A W-on-Mo substitution in Mo₃Sb₇ (Im-3m) (16.7% W-doped) was studied in r2SCAN, where its density of states within about 0.4 eV of the Fermi level equals 0.568 states/eV per atom.
Within HSE06, a (10-10)-oriented surface of GdNiAl (P-62m) (thickness t = 5.9 Å) (remark: doubtful: it includes the strain energy of another functional's geometry) is found to have a surface energy of 1.42 J/m².
A Sb-on-Si substitution in Zr₂Si (I4/mcm) (1 in every 8 substituted) was studied in MACE-MPA-0 (machine-learned potential), where its substitution energy equals 0.81 eV.
Within HSE06, a (11-20)-oriented surface of GaAl₄P₂As₃ (R3m) (thickness t = 4.0 Å) is found to have a surface energy of 0.66 J/m².
Within SevenNet-l3i5 (machine-learned potential), Sr2Cu2SbAs (Imma) is found to have a formation energy of -0.67 eV per atom.
Within r2SCAN, BaSrCa₂Zr₂Ti₂O₁₂ (R3m) is found to have a density of 4.880 g/cm³, a mean distance to the nearest neighbour of 2.094 Å, a lattice constant a of 5.684 Å, a lattice constant c of 28.29 Å, a mean distance from Sr to its 12 nearest neighbours of 2.851 Å and a mean distance from Ca to its 12 nearest neighbours of 2.854 Å.
A (11-20)-oriented surface of Ru₂CoNi₃ (P3m1) (thickness t = 5.2 Å) was studied in PBEsol, where its work function equals 4.58 eV.
A neutral Sb vacancy in Mn2CoSb (F-43m) (32-atom cell, from the pure elements) was studied in PET-OMat-S (machine-learned potential), where its formation energy equals 0.19 eV.
Within PBEsol, a (11-20)-oriented surface of Ti₄GaC₂S (P-6m2) (thickness t = 6.2 Å) is found to have a density of states within about 0.2 eV of the Fermi level of 0.582 states/eV per atom.
Within HSE06, a neutral Se antisite on the Sc site (next to 4 As and 2 Se) in Sc₂AsSe (P4/mmm) (pure-element reservoirs, 32-atom supercell) (remark: doubtful: it includes the strain energy of another functional's geometry) is found to have a formation energy of 5.70 eV.
A (11-20)-oriented surface of SrRuFeO₆ (P312) (thickness t = 5.0 Å) was studied in HSE06, where its calculated band gap equals 2.11 eV.
Within TM, an Ir substitutional in Fe (Fm-3m) (1 in every 27 substituted) is found to have a density of states within about 0.4 eV of the Fermi level of 1.267 states/eV per atom, a spin polarisation near the Fermi level of 11.52 % and a largest spin moment on one atom of 1.154 μB.
A Bi-on-Te substitution (site 1 of 2) in MgCu₂SiSTe₃ (Cm) (1 in every 12 substituted) was studied in r2SCAN, where its lattice constant a equals 8.457 Å, its lattice constant b equals 8.421 Å, its lattice constant c equals 7.015 Å, its mean distance from the doped site to its 4 nearest neighbours equals 2.710 Å and its change in volume per atom equals 0.528 %.
Within SCAN, a (110)-oriented surface of zinc-blende AlAs (thickness t = 8.0 Å) is found to have an ionization potential of 5.64 eV. In experiments on AlAs (F-43m), the ionisation energy is 6 eV.
Within vdW-DF3-opt2, a (100)-oriented surface of HfSnGe₂O₈ (Cmmm) (thickness t = 9.7 Å) is found to have an electron affinity of 7.09 eV.
Ca₂MgCoS₄ (Pmm2) was studied in PBEsol+DMFT, where its calculated band gap equals 1.50 eV.
Within r2SCAN, Ta7Ru6B8 (P6/m) is found to have a density of states within about 0.4 eV of the Fermi level of 0.367 states/eV per atom.
A neutral vacant O site (site 3 of 4) in CdZn₃O₄ (P2₁) (32-atom supercell) was studied in HSE06, where its calculated widest gap near the Fermi level equals 2.495 eV and its calculated gap between filled and empty levels equals 2.495 eV. Experimentally, CdZn3O4 (alloy, P63mc) has a band gap of 2.46 eV (film, near-band-edge luminescence).
A (100)-oriented surface of ZnIn₂SnSb₄ (I-42m) (thickness t = 12.8 Å) was studied in HSE06, where its calculated smallest direct gap equals 0.839 eV.
Within r2SCAN, SrCa2P2 (P-3m1) is found to have a shear modulus (Hill average) of 25.16 GPa, a Young's modulus (Hill average) of 63.37 GPa, an elastic constant C11 of 81.20 GPa, an elastic constant C12 of 35.41 GPa, an elastic constant C13 of 29.64 GPa and an elastic constant C33 of 53.46 GPa.
Within HSE06, MgAl₂O₄ (I4₁/amd) is found to have a calculated widest gap near the Fermi level of 7.213 eV and a calculated gap between filled and empty levels of 7.213 eV.
Within r2SCAN, Ba₃LaSr₄Zn₂ (Amm2) is found to have a volume of 46.2 Å³ per atom.
Within HSE06, the neutral O interstitial in SrPdAg₄ (F-43m) (pure-element reservoirs, 24-atom supercell) (remark: doubtful: it includes the strain energy of another functional's geometry) is found to have a formation energy of -1.08 eV.
Cs₃RbMg₄P₄ (I4mm) was studied in PET-OMat-S (machine-learned potential), where its formation energy equals -0.63 eV per atom.